Computed values

ordered Mo₃Sn₀.₅Ge₀.₅ (space group Pm3̄, #200) / PBEsol / bulk modulus: 244 GPa
Ta₂CaO₆ (space group C2/m, #12) / PBEsol / bulk modulus: 104 GPa
NiAu4Li (space group P4/mmm) / PBEsol / bulk modulus: 119 GPa
TlNO₃ (space group R3m, #160) / MACE-MPA-0 (machine-learned potential) (remark: doubtful: it relaxed to a cell whose proportions differ from the given one's by over 8%) / bulk modulus: 20 GPa; vs experiment: TlNO3 (Pnma): bulk modulus 23.5 GPa
Zn2Cd2Se2TeS (space group P1) / PBEsol / bulk modulus: 57 GPa
Bi₂In₂AuAg (space group F222, #22) / PBEsol / bulk modulus: 68 GPa
SnAl₃Ru₄ (space group Pmmm, #47) / HSE06 / bulk modulus: 221 GPa
ZnAg₂Au (space group P4/mmm, #123) / PBEsol / bulk modulus: 131 GPa
AlH₃ (space group R3̄c, #167) / PBEsol / bulk modulus: 38 GPa; vs experiment: bulk modulus 40 GPa
ZnBe₂ (space group Fd3̄m, #227) / HSE06 / bulk modulus: 112 GPa
InHfSc₂C (space group P4/mmm, #123) / vdW-DF-cx / bulk modulus: 121 GPa
IrV₆Ge (space group Pm3̄, #200) / HSE06 / bulk modulus: 238 GPa
Bi₂Sr₃ (space group R3̄, #148) / PBEsol / bulk modulus: 29 GPa
AuRhNb₆ (space group Pm3̄, #200) / LDA / bulk modulus: 221 GPa
Sc₂CuLiS₄ (space group I4̄2m, #121) / LDA / bulk modulus: 61 GPa
InSb₂O₄Br (space group P4/mmm, #123) / MACE-MPA-0 (machine-learned potential) / bulk modulus: 70 GPa
HgMgLiAs (space group F4̄3m, #216) / WC / bulk modulus: 58 GPa
AlGaNP (space group R3m, #160) / PBEsol / bulk modulus: 115 GPa
In₄PTe₃ (space group Pm3̄m, #221) / PET-OMAD-S (machine-learned potential) / bulk modulus: 53 GPa
Au₂Mo₃V₃ (space group R32, #155) / PBEsol / bulk modulus: 234 GPa
TiHfSi (space group P4/nmm, #129) / PBEsol / bulk modulus: 148 GPa
InNb₄B₂P (space group P6̄m2, #187) / PBEsol / bulk modulus: 179 GPa
Na3InP2O8 (space group C2/m) / PBEsol / bulk modulus: 76 GPa
In₂Sc₂S (space group R3̄m, #166) / PBEsol / bulk modulus: 70 GPa
GaAlInAs₂Sb (space group Cm, #8) / PBEsol / bulk modulus: 57 GPa
AlGa₂Ti (space group I4̄m2, #119) / PBEsol / bulk modulus: 114 GPa
AlAs (space group P4₂/mnm, #136) / PET-OMAD-S (machine-learned potential) / bulk modulus: 62 GPa; vs experiment: AlAs (F-43m): bulk modulus 74 GPa (X-ray diffraction in a diamond anvil cell)
GeSn2Se6 (space group C2/m) / rVV10 / bulk modulus: 35 GPa
TiMo2Ir (space group F-43m) / PBEsol / bulk modulus: 265 GPa
NaAgF2 (space group P63/mmc) / vdW-DF / bulk modulus: 47 GPa
Ir₂Si₃ (space group P3̄m1, #164) / PBEsol / bulk modulus: 223 GPa
Ca4Au4AsP3 (space group Fmm2) / PET-OMAD-S (machine-learned potential) / bulk modulus: 72 GPa